First-principles data

## hexagonal HfVGaC [P6̄m2]
GGA-PBE results
energy of formation: -0.55 eV per atom

## tetragonal TiCuH [P4/mmm]
isotropic Eliashberg theory in PBEsol results
superconducting temperature by isotropic Eliashberg theory: 0.2 K

## tetragonal Re₈RuAl₂Si₃ [P4/mmm]
r2SCAN meta-GGA results
volume: 13.6 Å³ per atom

## tetragonal lithium sodium sulfate [I4̄]
HSE06 hybrid DFT results
net moment: 0.00 μB per atom

## orthorhombic Ba₂PdTe₄ [Immm], wavelength: 633, thickness: 10
PBEsol, from the optical spectrum results
plasma energy of the free electrons: 3.73 eV

## FeIn2GaTe4 [C2]
r2SCAN+rVV10 results
net moment: 0.00 μB per atom

## monoclinic thallium dichromate [C2/c]
r2SCAN+rVV10 results
volume: 16.1 Å³ per atom
experiment: Tl2Cr2O7 (P-1): volume 16.72 Å³/atom (diffraction)

## (HF)4(NF3) [P1]
BSE on r2SCAN results
linear dichroism of the N K edge: 12.316 Mb
depth of the N K edge's first peak under the conduction band by the Bethe-Salpeter equation: 9.5 eV

## hexagonal TlBaLaCl₆ [P6̄]
r2SCAN+rVV10 results
density: 4.73 g/cm³
cohesive energy: 4.43 eV/atom

## orthorhombic PaNiSn [Pnma]
r2SCAN meta-GGA results
largest atomic moment: 0.83 μB
magnetisation: 0.00 T
lead of parallel spins over the best other order: -21 meV per magnetic atom

## CsLi2Sb [Fm-3m]
HSE06 hybrid DFT results
volume: 28.0 Å³ per atom

## rhombohedral potassium lanthanum sulfide [R3̄m]
r2SCAN+rVV10 results
density: 3.51 g/cm³
energy above competing phases: -108 meV/atom
cohesive energy: 5.03 eV/atom

## tetragonal RbPd₅BiS₂ [P4/mmm]
r2SCAN+rVV10 results
density: 8.46 g/cm³
cohesive energy: 4.04 eV/atom
states at Fermi level: 0.387 per eV per atom

## rhombohedral barium titanate [R3m]
r2SCAN meta-GGA results
electronic permittivity: 2.54
lowest optical vibration at Γ: 5 cm⁻¹
highest vibration at Γ, with the longitudinal shift: 873 cm⁻¹
experiment: BaTiO3 (P4mm): electronic permittivity 5.76 (approximate, square of visible refractive index 2.4)

## orthorhombic NaGeNSe [Pca2₁]
HSE06 hybrid DFT results
theoretical least direct gap: 2.35 eV

## rhombohedral Ca₂HfTiO₆ [R3]
HSE06 hybrid DFT results
theoretical least direct gap: 5.06 eV
theoretical band gap with spin-orbit coupling: 4.98 eV